Calculated properties

crystal; space group; case; functional; remark; result; expt.
tetragonal PbTiO3; P4mm; -0.8% uniaxial strain along [110]; optB88-vdW; doubtful; average electron effective mass 0.80 m_0; -
Heusler Ni2MnGe; -; -; GGA-PBEsol; -; "D(E) averaged from about 0.2 eV below to about 0.2 eV above E_F 0.660 states/eV per atom; average v_F 4.048 10⁵ m/s; spin polarization P close to the Fermi level -25.38 %; maximum local spin moment 3.247 μB"; -
GaIn5Te2Se4; P3m1; -; PET-OMAD-S+D3(BJ) (machine-learned potential); -; lowest ω_opt(Γ) (< 0 if imaginary) 13.01 1/cm; -
WMoN2; P63/mmc; +1% uniaxial strain along [1-100]; GGA-PBEsol; -; "D(E) averaged from about 0.2 eV below to about 0.2 eV above E_F 0.357 states/eV per atom; uniaxial stress (tension positive) 5.073 GPa"; -
GeTi2O6; C222; -; GGA-PBEsol; doubtful; average electron effective mass 1.54 m_0; -
ordered Y3In0.5Ga0.5N4; C2/m; -; SevenNet-l3i5 (machine-learned potential); -; mean atomic volume 14.0 A^3/atom; -
SnPtS2Se2; -; sheet; rSCAN; -; conduction band minimum below the vacuum level 4.89 eV; -
fluorite-type CoSi2; Fm-3m; +0.8% biaxial strain in the (001) plane; GGA-PBEsol; -; "D(E) averaged from about 0.2 eV below to about 0.2 eV above E_F 0.343 states/eV per atom; average v_F 7.461 10⁵ m/s; strain energy 1.133 meV per atom; direction-averaged in-plane stress σ_ip (positive for tension) 1.862 GPa"; -
ordered Si0.5Ge2.5N4; Pm; biaxial ε_∥ = -0.75%, (010) plane; r²SCAN; -; "maximum first-shell Si–neighbour separation r_max 1.777 Å; perpendicular strain ε_⊥ along the (010) normal 0.335 %"; -
ordered W0.25Mo0.75Te2; Imm2; -0.5% strain applied along the [100] axis; rev-vdW-DF2; -; mean atomic volume 25.3 A^3/atom; -
InScTe3; P3m1; -; PET-OMAD-S+D3(BJ) (machine-learned potential); -; ΔE_f -0.47 eV per atom; -
Ga2InScO6; P3m1; -; GGA-PBEsol; doubtful; reciprocal of the direction-averaged inverse hole effective mass 0.720 m_0; -
ordered InGa0.5Al0.5O3; R3; -; PBE+D3; -; ΔE_f -1.97 eV per atom; -
Fe2Sr3O5; Immm; -; HSEsol; -; total magnetic moment per atom 0.80 Bohr magnetons per atom; -
Bi4PO4I; C2/m; +1% biaxial strain in the (010) plane; GGA-PBEsol; doubtful: the gap is so narrow that the bands may be inverted; average electron effective mass 0.14 m_0; -
TiBaTe3; P6_3/mmc; -; GGA-PBE; -; "ρ 5.793 g/cm^3; average distance from each atom to its closest neighbor 2.998 Å; lattice parameter along the a axis 7.688 Å; lattice parameter c 6.361 Å; mean distance between the tellurium site and the 2 closest atoms 2.788 Å"; -
manganese(II) sulfide; P6_3mc; pressure: 2 GPa; GGA-PBEsol; doubtful; "ρ 5.737 g/cm^3; average distance from each atom to its closest neighbor 2.140 Å; shortest interatomic distance involving Mn 2.140 Å"; MnS (Fm-3m) at ambient pressure: density 4.05 g/cm³ (298 K)
bilayer calcium ruthenate; I4/mmm; in the Sr3Ru2O7 lattice; GGA-PBEsol; doubtful; maximum local spin moment 1.075 μB; unstrained Ca3Ru2O7 (orthorhombic double-layered perovskite, AF-b phase, Cmc21): ordered moment 1.8 μB (single crystal, for Ru, 3.5 K, magnetic neutron diffraction)
V2MoReSeS7; -; sheet; GGA-PBE; -; maximum local spin moment 0.787 μB; -
cubic Laves phase LaAl2; Fd-3m; -; r²SCAN; -; mean atomic volume 22.3 A^3/atom; -
ordered Ba0.5Sr0.5TiO3; P4/mmm; -; GLLB-SC; doubtful; reciprocal of the direction-averaged inverse hole effective mass 1.166 m_0; -
rock-salt sodium bromide; Fm-3m; biaxial ε_∥ = -1.2%, (001) plane; CHGNet 0.3.0 (machine-learned potential); -; "strain energy 0.905 meV per atom; direction-averaged in-plane stress σ_ip (positive for tension) -0.434 GPa"; -
ZnCuO2; P-4m2; -; GGA-PBE; without LO-TO splitting; highest phonon wavenumber at q = 0 (without LO–TO splitting) 485 1/cm; -
ZnSnMgO3; P3m1; -; GGA-PBEsol; -; "ρ 4.999 g/cm^3; average distance from each atom to its closest neighbor 2.037 Å; lattice parameter along the a axis 3.394 Å; mean distance between the tin site and the 4 closest atoms 2.426 Å"; -
4H-zinc sulphide; -; starting from P63mc structure 1; r²SCAN; -; "lattice parameter along the a axis 3.808 Å; lattice parameter c 12.46 Å; ρ 4.136 g/cm^3; average distance from each atom to its closest neighbor 2.333 Å; shortest interatomic distance involving Zn 2.332 Å"; "a = 3.82, c = 12.48 Å (4H); ZnS (α, wurtzite, P63mc): density 4.08 g/cm³"
B2 YMg; -; Pmma before structural optimization; RPBE; -; mean atomic volume 28.5 A^3/atom; volume 27.20 Å³/atom (diffraction)
SrTaNb2O6; Amm2; -1% biaxial strain in the (100) plane; PET-MAD-S 1.6 (machine-learned potential); -; mean atomic volume 12.5 A^3/atom; -
Na4Ni3ZnF12; Im-3m; -; r²SCAN; -; total magnetic moment per atom 0.10 Bohr magnetons per atom; -
SnCdZn3Ag3; Pmm2; -; SevenNet-0 (machine-learned potential); -; mean atomic volume 19.1 A^3/atom; -
SnSSe; -; 2D form; LDA; doubtful; conduction band minimum below the vacuum level 5.60 eV; -
ordered In0.75Ga0.25N; Pm; biaxial ε_∥ = +1%, (010) plane; GFN1-xTB (tight binding); -; "strain energy 1.569 meV per atom; direction-averaged in-plane stress σ_ip (positive for tension) 1.410 GPa"; -
SnTa3Se8; -; 2D form; rSCAN; -; work function Φ 5.03 eV; -